DFT results

| Crystal | Symmetry | System | Method | Remark | Result | experimental value |
|---|---|---|---|---|---|---|
| Hg$_2$SiTe$_4$ | I$\bar{4}$, no. 82 | zinc on the mercury site (Zn$_{Hg}$) (site 2 of 2), 1 in every 10 substituted | DD-r2SCANH | - | calculated widest gap near the Fermi level 1.335 eV; calculated gap between filled and empty levels 1.335 eV | - |
| CdMn2Br6 | - | Se substituting for Br in a sheet, 1 in 24 | DFT (PBEsol) | - | calculated widest gap near the Fermi level 0.990 eV; calculated gap between filled and empty levels 0.062 eV | - |
| TiZrSi$_2$O$_8$ | Cm, no. 8 | - | r2SCAN meta-GGA | - | calculated widest gap near the Fermi level 3.546 eV; calculated gap between filled and empty levels 3.546 eV | - |
| beta-GaSe | - | beryllium on the gallium site (Be$_{Ga}$), 6.25% Be-doped | r2SCAN50 | - | calculated widest gap near the Fermi level 2.018 eV; calculated gap between filled and empty levels 0.000 eV | undoped GaSe (P63/mmc): band gap = 2.0 eV |
| CdZnGeO4 | Cm | - | HSE06 hybrid DFT | - | calculated widest gap near the Fermi level 2.214 eV; calculated gap between filled and empty levels 2.214 eV | - |
| CaCoS2O8 | C2/m | - | vdW-DF2 | doubtful | calculated widest gap near the Fermi level 0.986 eV | - |
| TlRbS | C2/m, no. 12 | neutral thallium-on-sulfur antisite (Tl$_{S}$), 36-atom supercell | HSE06 hybrid DFT | - | calculated widest gap near the Fermi level 0.552 eV; calculated gap between filled and empty levels 0.420 eV; net spin moment of the cell 3 μB; largest spin moment on one atom 0.576 μB | - |
| Al$_4$GaP$_2$Sb$_3$ | Cm, no. 8 | - | TASK | - | calculated widest gap near the Fermi level 1.605 eV; calculated gap between filled and empty levels 1.605 eV | - |
| HfSrO$_3$ | R$\bar{3}$, no. 148 | - | GW (G0W0 from HSE06) | - | calculated widest gap near the Fermi level 6.651 eV; calculated gap between filled and empty levels 6.651 eV | HfSrO3 (cubic perovskite, Pm-3m): band gap = 6.1 eV |
| KAsS$_3$ | P1, no. 1 | - | PBEsol0 | - | calculated widest gap near the Fermi level 3.519 eV; calculated gap between filled and empty levels 3.519 eV | - |
| BaH2O7Cl2 | C2/c | Se substituting for O (site 4 of 4), 1 in 14 | HSE06 hybrid DFT | - | calculated widest gap near the Fermi level 3.810 eV; calculated gap between filled and empty levels 3.810 eV | - |
| InS | Pnnm, no. 58 | - | MS2 | - | calculated widest gap near the Fermi level 1.695 eV; calculated gap between filled and empty levels 1.695 eV | band gap = 2.07 eV (β, orthorhombic, indirect) |
| Cd$_3$MgSeTe$_3$ | R3m, no. 160 | - | HSEsol | - | calculated widest gap near the Fermi level 1.501 eV; calculated gap between filled and empty levels 1.501 eV | - |
| VYO$_4$ | Cmcm, no. 63 | indium on the yttrium site (In$_{Y}$), 1 in every 6 substituted | HSE06 hybrid DFT | - | calculated widest gap near the Fermi level 5.052 eV; calculated gap between filled and empty levels 5.052 eV | undoped VYO4 (I41/amd): band gap = 3.8 eV |
| HfS$_3$ | P2$_1$/m, no. 11 | yttrium on the hafnium site (Y$_{Hf}$), 1 in every 8 substituted | DFT-LDA | - | calculated widest gap near the Fermi level 0.946 eV; calculated gap between filled and empty levels 0.000 eV | undoped HfS3 (P21/m): band gap = 1.95 eV |
| wolframite-type TaScO$_4$ | - | niobium on the tantalum site (Nb$_{Ta}$), 1 in every 4 substituted | BEEF-vdW | - | calculated widest gap near the Fermi level 3.774 eV; calculated gap between filled and empty levels 3.774 eV | - |